{"formula": "Ni3Pd", "sg": "Pmmn", "xc": "SCAN", "magnetic moment [μB per atom]": 0.7, "experiment": "Ni0.75Pd0.25 (alloy, Fm-3m): saturation moment per atom 0.59 μB"}
{"formula": "CaCdI4", "sg": "P2/m, No. 10", "xc": "PBE+D4", "bulk modulus [GPa]": 16}
{"formula": "Cu3O12Ti4Y", "sg": "Im-3, No. 204", "case": "under uniaxial strain of +1.6% in the [111] direction", "xc": "DFT (PBEsol)", "density of states within about 0.4 eV of the Fermi level [states/eV per atom]": 0.211, "largest spin moment on one atom [μB]": 0.427}
{"formula": "GeSc2Te4", "sg": "Cccm, No. 66", "xc": "DFT (PBEsol)", "formation energy [eV per atom]": -0.8}
{"formula": "MoN2Ti", "sg": "P-3m1, No. 164", "case": "+0.5% (0001) biaxial strain", "xc": "r2SCAN meta-GGA", "remark": "doubtful", "density of states within about 0.2 eV of the Fermi level [states/eV per atom]": 0.306}
{"formula": "C5Cr4Ta", "sg": "R-3m, No. 166", "case": "FM spin arrangement", "xc": "DFT (PBEsol)", "formation energy [eV per atom]": 0.0}
{"formula": "AuPrSn", "sg": "P63/mmc, No. 194", "xc": "DFT (PBE)", "lattice constant a [Å]": 4.755, "lattice constant c [Å]": 7.984, "density [g/cm³]": 9.698, "mean distance to the nearest neighbour [Å]": 2.962, "experiment": "a = 4.71, c = 7.64 Å (CaIn2 type, X-ray powder diffraction)"}
{"formula": "Si3C2Sn", "sg": "P3m1", "xc": "rev-vdW-DF2", "volume [Å³ per atom]": 15}
{"formula": "AgCu7O4", "sg": "R-3m, No. 166", "xc": "HSE06+D3(BJ)", "computed band gap [eV]": 1.9}
{"formula": "cubic lanthanum aluminum oxide", "case": "under uniaxial strain of +1.5% in the [111] direction", "xc": "HSE06@PBE", "computed smallest direct gap [eV]": 5.283, "experiment": "unstrained LaAlO3 (R-3c): band gap 5.6 eV (single crystal, optical measurement)"}
{"formula": "HgMgTe4Zn2", "sg": "P-4m2, No. 115", "case": "under uniaxial strain of -2.25% in the [100] direction, other dimensions fixed", "xc": "DFT (PBEsol)", "electron effective mass [electron masses]": 0.07}
{"formula": "zirconium triselenide", "sg": "P21/m, No. 11", "case": "under uniaxial strain of -1% in the [010] direction", "xc": "r2SCAN+D3(BJ)", "energy relative to the unstrained cell [meV/atom]": 0.980, "uniaxial stress, positive in tension [GPa]": -1.281}
{"formula": "CGeSiSn", "sg": "R3m, No. 160", "xc": "DFT-LDA", "density of states within about 0.2 eV of the Fermi level [states/eV per atom]": 0.046}
{"formula": "ordered Pt2Ge0.5Si0.5", "sg": "P-6m2, No. 187", "xc": "r2SCAN meta-GGA", "density of states within about 0.2 eV of the Fermi level [states/eV per atom]": 0.395}
{"formula": "PbSSeSn", "sg": "P4/mmm, No. 123", "xc": "SevenNet-l3i5 (machine-learned potential)", "volume [Å³ per atom]": 28}
{"formula": "Sn2NTe", "sg": "Pmm2", "xc": "SevenNet-l3i5 (machine-learned potential)", "volume [Å³ per atom]": 23}